DFT results

PBEsol gives Sr$_{3}$Fe$_{2}$O$_{5}$ (Cmmm, No. 65) a net magnetic moment of 0.6 μB/atom.
r2SCAN predicts that V$_{2}$Nb$_{3}$MoC$_{4}$ (P3m1, No. 156) has a density of states within about 0.2 eV of the Fermi level of 0.714 states/eV per atom and a largest spin moment on one atom of 0.004 μB.
M05 gives 9R-ZnS a calculated band gap of 4.2 eV. Experiment gives ZnS (β, F-43m) a band gap of 3.6 eV (0 K).
r2SCAN predicts that Zr$_{7}$TiSi$_{8}$ (Cm, No. 8) has a formation energy of -0.9 eV/atom.
r2SCAN gives CrGaF$_{6}$ (R$\bar{3}$, No. 148) a volume of 12 Å³/atom.
PET-OMat-S (machine-learned potential) predicts that FeGa$_{5}$ (I4/mcm, No. 140) has a formation energy of -0.1 eV/atom.
HSE06 gives PtZn$_{2}$Ag$_{2}$ (Cm, No. 8) a volume of 16 Å³/atom.
PBEsol gives In$_{6}$GaP$_{7}$ (R3, No. 146) a lowest optical phonon at the zone centre (negative if imaginary) of 69.14 cm⁻¹.
HSE06 predicts that IrIn2 (Fddd) (-0.75% uniaxial strain along [100]) has a calculated band gap of 0.0 eV.
PBEsol gives Pd8Al (I4/mmm) a reflectance at 589 nm of 66.54 %, a refractive index at 589 nm of 2.087, an extinction coefficient at 589 nm of 3.928, a refractive index at 193 nm of 0.943 and an extinction coefficient at 193 nm of 1.521.
PBEsol gives Fe$_{2}$CoNiB$_{4}$ (Pm, No. 6) (atomic ordering with Pm symmetry) (remark: doubtful: it relaxed to a cell whose proportions differ from the given one's by over 8%) a net magnetic moment of 0.2 μB/atom.
MACE-MPA-0 (machine-learned potential) gives Pd2In3 (P-3m1) a formation energy of -0.5 eV/atom. Experimentally, it has a formation enthalpy of -285 kJ/mol (at 300 K, by direct drop calorimetry).